Q: What does r²SCAN give for Ca2HgZnS4 (I-42m)?
A: The electronic contribution to the dielectric constant from r2SCAN is 4.94.

Q: What does r²SCAN give for tetragonal CdZnSi2As4 (I-4, #82)?
A: The mean atomic volume is 22.7 Å³/atom.

Q: What does r2SCAN+rVV10 give for cubic Hg3BeTe4(310) (P-43m, #215) (remark: perhaps lowered by a distortion)?
A: The specific surface energy is 0.33 J/m2.

When NbIrSi (Pnma) is measured, the volume is 14.76 Å³/atom (diffraction).
Task: estimate the r²SCAN result for orthorhombic NbIrSi (Pnma, #62).
Answer: mean atomic volume 14.8 Å³/atom

Task: estimate the r2SCAN+rVV10 result for rhombohedral ZnAlPSe (R3m, #160).
Answer: density 3.94 g/cm³, decomposition energy ΔEd (compound minus competing phases) 8 meV atom⁻¹ and atomisation energy per atom 3.69 eV atom⁻¹

Q: What does HSEsol give for triclinic LaIn3Al8Sb12 (P1, #1)?
A: The computed bandgap energy is 0.98 eV.

Task: estimate the r²SCAN result for orthorhombic Zr3WN6 (Cmc21, #36) (remark: no self-trapped carrier was found).
Answer: EST (hole) 0.00 eV

In the lab, Zr (P63/mmc) shows a work function of 4.2 eV.
Q: What does r²SCAN give for cubic Zr(110) (Fm-3m, #225)?
A: The work function is 3.17 eV.

Task: estimate the r2SCAN+rVV10 result for monoclinic Ag2CdSnSe2S2 (Pc, #7).
Answer: bulk modulus 54 GPa

Q: What does HSE give for monoclinic Bi3InSn2Se8 (C2/m, #12)?
A: The computed bandgap energy is 0.65 eV.

Task: estimate the r²SCAN result for cubic Ca24Hf3RuO32 (Pm-3m, #221).
Answer: density 4.08 g/cm³, decomposition energy ΔEd (compound minus competing phases) 12 meV atom⁻¹ and atomisation energy per atom 5.99 eV atom⁻¹

Task: estimate the r²SCAN result for triclinic Sr3Mg8Cr(PO4)8(-111) (P-1, #2).
Answer: specific surface energy 0.71 J/m2